## Ru (space group Im-3m)
r2SCAN results
density of states within about 0.2 eV of the Fermi level: 1.847 states/eV per atom
mean Fermi velocity: 3.891 10⁵ m/s

## TaWS4, sheet, -3% biaxial strain in its plane
PBE results
mean distance to the nearest neighbour: 2.419 Å
height between the outermost atoms: 3.210 Å
shortest distance from Ta to its first shell of neighbours: 2.438 Å
longest distance from Ta to its first shell of neighbours: 2.456 Å

## VNbN2 (space group P-6m2), +2% biaxial strain in the (11-20) plane
PET-OMat-S (machine-learned potential) results
energy relative to the unstrained cell: 13.72 meV/atom
mean in-plane stress, positive in tension: 10.81 GPa

## AgCuS (silver copper sulfide) (space group No. 63), uniaxially strained by -1.2% along [100]
PET-OMAD-S (machine-learned potential) results
volume: 17.6 Å³/atom
experiment: unstrained AgCuS (Cmcm): volume 18.00 Å³/atom (diffraction)

## Ca2TiSnO6 (space group P4/mmm)
GLLB-SC results
remark: doubtful
mean electron mass: 0.85 m_e

## NbTaO<sub>5</sub> (space group No. 8)
GLLB-SC results
hole mass (harmonic mean over directions): 1.516 m_e

## CoPtNi2Al4 (space group I4/mmm), -1.5% biaxial strain in the (001) plane
PBEsol results
net moment: 0.11 μB/atom

## Zn<sub>3</sub>Pt<sub>3</sub>Sb<sub>2</sub> (space group No. 25)
PET-OMAD-S (machine-learned potential) results
lowest optical phonon at the zone centre (negative if imaginary): 37.24 cm⁻¹

## ordered Mg<sub>0.5</sub>Zn<sub>0.5</sub>O (space group No. 156)
PBEsol results
volume: 9.5 Å³/atom

## WC-type niobium nitride, biaxial ε<sub>∥</sub> = +3%, (0001) plane
PBEsol results
strain normal to the (0001) plane: -0.986 %

## ordered CsCl<sub>0.5</sub>Br<sub>0.5</sub> (space group No. 123), biaxial ε<sub>∥</sub> = +3%, (001) plane
HSE06 results
calculated band gap: 5.76 eV

## ZrHfPb<sub>2</sub>O<sub>6</sub> (space group No. 160)
PBE results
remark: doubtful
hole mass (harmonic mean over directions): 0.933 m_e

## Sb<sub>2</sub>Se<sub>2</sub>Te (space group No. 166)
PBE0@PBE results
calculated band gap: 0.86 eV

## AuB<sub>3</sub>As<sub>3</sub> (space group No. 6), in the unit cell of AuB<sub>3</sub>P<sub>3</sub>
PBE results
density of states within about 0.2 eV of the Fermi level: 0.150 states/eV per atom

## ZrAlLuO<sub>5</sub> (space group No. 38), pressurized to 6 GPa
AM05 results
calculated smallest direct gap: 3.734 eV

## CoCdO<sub>2</sub> (space group No. 26), ferromagnetic
PBE results
density of states within about 0.4 eV of the Fermi level: 0.392 states/eV per atom
spin polarisation near the Fermi level: -82.34 %
largest spin moment on one atom: 2.530 μB

## 3C-aluminum nitride, biaxial ε<sub>∥</sub> = -2%, (111) plane
PBE results
mean electron mass: 0.37 m_e

## L12 PbPt<sub>3</sub>
PBE results
elastic constant C44: 56.90 GPa
Poisson's ratio (Hill average): 0.377
longitudinal speed of sound in a polycrystal: 3.575 km/s
transverse speed of sound in a polycrystal: 1.591 km/s
elastic Debye temperature: 204.5 K

## Sn<sub>2</sub>ZrHfPb<sub>4</sub>O<sub>12</sub> (space group No. 38)
PET-OMAD-S (machine-learned potential) results
volume: 14.0 Å³/atom

## MgLa2TiO6 (space group R-3)
r2SCAN results
calculated smallest direct gap: 3.694 eV

## VSSe (space group P-6m2), no spin
PBE+D3(BJ) results
lattice constant a: 3.203 Å
lattice constant c: 11.88 Å
density: 5.096 g/cm³
mean distance to the nearest neighbour: 2.406 Å

## H2CdO2 (space group P-3m1), -0.5% biaxial strain in the (0001) plane
GW (G₀W₀@PBE) results
calculated smallest direct gap: 4.010 eV

## SnAlAu<sub>2</sub> (space group No. 187), uniaxially strained by -2.25% along [0001]
PBEsol results
lattice constant a: 4.132 Å
lattice constant c: 5.447 Å
density: 11.13 g/cm³
mean distance to the nearest neighbour: 2.689 Å
shortest distance from Sn to its first shell of neighbours: 2.770 Å
longest distance from Sn to its first shell of neighbours: 2.770 Å

## Pb3ZrTi2O9 (space group Pmm2), +1.6% biaxial strain in the (001) plane
PBE results
calculated band gap: 2.18 eV